hafnium tin oxide (HfSnO4) [Cmmm, orthorhombic], at 5 GPa by DFT-PBE -> cell volume per atom 12.3 Å^3/atom
ordered W0.5Mo0.5O3 [Imma, orthorhombic], +1% uniaxial strain along [010] by MACE-MPA-0 (machine-learned potential) -> cell volume per atom 14.6 Å^3/atom
Ru2Co3Ni3 [P4mm] by SevenNet-0 (machine-learned potential) -> cell volume per atom 11.5 Å^3/atom
tantalum molybdenum nitride (TaMo2N3) [P-3m1, trigonal], at 3 GPa by DFT-r2SCAN -> cell volume per atom 10.3 Å^3/atom
SrSnCSe [R3m, rhombohedral], at 2 GPa by DFT-PBE -> cell volume per atom 27.9 Å^3/atom
ordered Ba0.25Ca0.75 [Fm-3m, cubic] by DFT-PBEsol -> cell volume per atom 44.1 Å^3/atom
SnSi3C4 [Amm2], +3% uniaxial strain along [001] by GFN1-xTB (tight binding) -> cell volume per atom 11.8 Å^3/atom
open-framework Si (Si24), at 8 GPa by spline MEAM (force field) -> cell volume per atom 18.5 Å^3/atom; vs experiment: Si (Fd-3m) at ambient pressure: volume 20.02 Å³/atom (298 K, diffraction)
GeSn2N4 [P21/m], -1.5% uniaxial strain along [001] by DFT-r2SCAN -> cell volume per atom 15.1 Å^3/atom
half-Heusler MgPtSb [F-43m, cubic] by AM05 -> cell volume per atom 20.5 Å^3/atom
TiNbCN [R3m, rhombohedral] by MACE-MPA-0 (machine-learned potential) -> cell volume per atom 10.4 Å^3/atom
Zn3S2Te [P3m1, trigonal] by DFT (LDA) -> cell volume per atom 21.3 Å^3/atom
WZrS3Se [P3m1, trigonal], +2.4% biaxial strain in the (0001) plane by PBE+D3(BJ) -> cell volume per atom 20.8 Å^3/atom
molybdenum vanadium nitride (Mo2VN3) [P-3m1, trigonal], at 1.5 GPa by DFT-PBEsol -> cell volume per atom 9.3 Å^3/atom
barium aluminum zirconium oxide (BaAl2ZrO6) [R32, rhombohedral], at 6 GPa by PET-OMAD-S (machine-learned potential) -> cell volume per atom 10.4 Å^3/atom
GeSiO4 [P-6m2], at 8 GPa by PET-OMAD-S (machine-learned potential) -> cell volume per atom 17.9 Å^3/atom
ordered Cd0.5Hg0.5O [P3m1, trigonal] by DFT-PBEsol -> cell volume per atom 16.9 Å^3/atom; vs experiment: Cd0.5Hg0.5O (C2/m): volume 15.04 Å³/atom (diffraction)
scandium aluminum oxide (ScAlO3) [C2/m, monoclinic], +0.75% biaxial strain in the (001) plane by DFT (LDA) -> cell volume per atom 10.2 Å^3/atom; vs experiment: unstrained ScAlO3 (Pnma): volume 9.30 Å³/atom (293 K, diffraction)
cesium oxide (CsO) [Immm, orthorhombic], +1% biaxial strain in the (100) plane by PET-MAD-S 1.6 (machine-learned potential) -> cell volume per atom 26.5 Å^3/atom; vs experiment: unstrained CsO (Immm): volume 26.11 Å³/atom (diffraction)
Ge2Sb2Se5 [Cm, monoclinic] by DFT-PBEsol -> cell volume per atom 25.2 Å^3/atom
zinc chloride (ZnCl2) [R-3m, rhombohedral] by DFT (LDA) -> cell volume per atom 19.8 Å^3/atom; vs experiment: ZnCl2 (P21/c): volume 25.10 Å³/atom (diffraction)
ordered Sc0.75In0.25N [C2/m, monoclinic], +0.75% biaxial strain in the (001) plane by DFT-PBE -> cell volume per atom 12.0 Å^3/atom
iron silicide (FeSi2) [P4/mmm, tetragonal] by DFT-PBE -> cell volume per atom 12.5 Å^3/atom; vs experiment: volume 12.47 Å³/atom (diffraction)
ordered Hf0.5Zr0.5Ta0.5Nb0.5O4 [Cmm2, orthorhombic] by PET-OMat-S (machine-learned potential) -> cell volume per atom 12.6 Å^3/atom
ordered Sc0.6Al0.4N [R-3m, rhombohedral] by DFT-PBEsol -> cell volume per atom 10.0 Å^3/atom
CdHg6Se3Te4 [R3m] by PET-OMat-S (machine-learned potential) -> cell volume per atom 34.2 Å^3/atom
Al2CoNi [P4/mmm] by MACE-MPA-0 (machine-learned potential) -> cell volume per atom 11.8 Å^3/atom
ordered In0.75Ga0.25N [R3m, rhombohedral] by DFT-PBE -> cell volume per atom 15.0 Å^3/atom
hafnium niobium vanadium nitride (HfNb2V3N6) [P3m1, trigonal] by DFT-PBE -> cell volume per atom 9.9 Å^3/atom
Mo [P63/mmc], at 6 GPa by SevenNet-0 (machine-learned potential) -> cell volume per atom 15.7 Å^3/atom; vs experiment: Mo (Im-3m) at ambient pressure: volume 15.59 Å³/atom (diffraction)
lithium palladium iron oxide (LiPd2FeO4) [C2/m, monoclinic], +3% biaxial strain in the (010) plane by PET-OMat-S (machine-learned potential) -> cell volume per atom 11.7 Å^3/atom
ordered GaP0.25As0.5Sb0.25 [Amm2, orthorhombic] by vdW-DF2 -> cell volume per atom 27.3 Å^3/atom